Simulation summary

At the PBEsol level, HfTiGe4 in Amm2 (+2.4% biaxial strain in the (001) plane, other dimensions held) shows an electronic density of states near the Fermi level (within about 0.2 eV) of 0.351 states/eV per atom, a strain energy of 17.26 meV per atom and an average in-plane normal stress (+ tensile, − compressive) of 6.529 GPa.
According to LDA, Sr3BrCl5 in Amm2 (remark: doubtful: it includes the strain energy of another functional's geometry) has a formation energy of -2.64 eV per atom.
According to PBEsol, Ta2MoSi2 in P4/mbm (remark: without LO-TO splitting) has a highest optical phonon frequency at Γ of 476 cm^-1.
According to HSE06, Na2HgTe2 in I4/mmm has an effective mass of electrons of 0.26 m_0.
According to SCAN+rVV10, MgPb3Sn2Te6 in C2/m (remark: doubtful) has an effective mass of electrons of 0.19 m_0.
According to PBEsol, WMoTaC3 in P-6 has a bulk modulus K of 361 GPa.
At the rVV10 level, AsSeCl in P3m1 (external pressure of 2 GPa) shows a cell volume per atom of 23.4 Å^3/atom.
At the optB88-vdW level, CsIrS2 in P63/mmc shows a cell volume per atom of 22.8 Å^3/atom.
At the r2SCAN level, Ag3In in P-6m2 (on the lattice of Ag3Al) shows a mean nearest-neighbour (NN) spacing of 2.807 angstrom and a mean distance d_avg of the 12 nearest atoms from the In site of 2.894 angstrom.
According to rev-vdW-DF2, rock-salt InSe in Fm-3m has an electronic density of states near the Fermi level (within about 0.2 eV) of 0.515 states/eV per atom and an average electron speed at the Fermi level of 8.203 10⁵ m/s.
At the PBEsol level, Ti3Cd in P63/mmc (remark: doubtful) shows an electron-phonon resistivity at 300 K of 126.1 μΩ·cm.
According to HSEsol, Sr2ScTaO6 in P4/mmm has a calculated bandgap energy of 4.43 eV.
At the PBEsol level, MgLa2SiO6 in R-3 shows an ε(0) of 25.1.
According to LDA, ordered Mg0.5Cd0.5Te in Pmc21 has a formation energy of -0.59 eV per atom.
At the WC level, Zn5CdS4Te2 in Cm (remark: doubtful) shows a m_h* (harmonic average over directions) of 0.541 m_0.
According to HSE06, Ti2CuAl3 in R-3m ((11-20) plane strained biaxially by +2.25%) has a calculated bandgap energy of 0.00 eV.
According to r2SCAN+D3(BJ)-ATM, Mg2Sc2MoWO8 in C2/m (remark: not the ground state) has a largest local spin magnetic moment μ_spin of 1.567 μB.
At the r2SCAN level, Ba4Li3AgAs4 in Imm2 shows a m_h* (harmonic average over directions) of 0.292 m_0.
According to G0W0+BSE, Li2SrI4 in C2/m (fixed Li2CaI4 cell) has an E_B of the lowest-lying direct exciton of 0.935 eV, a first bright exciton energy E_X of 5.545 eV and a refractive index at λ = 589 nm from the Bethe–Salpeter equation of 1.886.
According to EV93, BaAsBS4 in C2/m has an effective mass of electrons of 0.82 m_0.
At the r2SCAN level, CsCd2BO3Cl2 in R32 shows an effective mass of electrons of 0.54 m_0.
According to HSE06+D3(BJ), cadmium bromide in R-3m has a calculated bandgap energy of 4.09 eV.
According to LDA, NaAg3ZrS4 in P-43m has a cell volume per atom of 23.2 Å^3/atom.
At the r2SCAN+D3(BJ) level, Y4Sb2S3 in P-3m1 shows a min. optical phonon freq. at Γ (imag. as negative) of 37.18 cm^-1.
According to r2SCAN, Zn2Si2PAs3 in C2 has an average distance from Si to its 4 nearest neighbors of 2.338 angstrom.
As measured, As2O3 (claudetite, P21/c) at ambient pressure has a size of the birefringence of 0.14 (greatest minus least index). As measured, As2O3 (phase not stated) at ambient pressure has a refractive index of 1.93 (at 589 nm, cation coordination 6, mean if anisotropic). At the r2SCAN level, As2O3 in P31c (at 2.5 GPa) shows a min. optical phonon freq. at Γ (imag. as negative) of 64.47 cm^-1, a mean clamped-ion dielectric constant of 4.463, a long-wavelength refractive index n_∞ averaged over polarisation directions of 2.112 and a Δn (n_e − n_o) of 0.260.
At the LAK level, TiZn5Sb in P4/mmm shows a calculated bandgap energy of 0.00 eV.
At the HSE06 level, Hf2NbZn in P4/mmm (remark: without LO-TO splitting) shows a highest optical phonon frequency at Γ of 190 cm^-1.
At the PET-OMat-S (machine-learned potential) level, PdNiSi in P4/nmm shows a min. optical phonon freq. at Γ (imag. as negative) of 118.5 cm^-1.
Measurements on Ga (Cmcm) at ambient pressure find a volume of 18.68 Å³/atom (257 K, diffraction). At the r2SCAN level, gallium in Cmcm (external pressure of 6 GPa) shows a cell volume per atom of 16.8 Å^3/atom.
At the PBEsol level, RbK3Zn2As2H2 in Pm (under uniaxial strain of -3.6% in the [001] direction, other dimensions fixed) shows a calculated E_g^dir of 1.801 eV.
At the OFR2 level, Zn2SnTe2Se2 in P2 shows a calculated bandgap energy of 0.00 eV.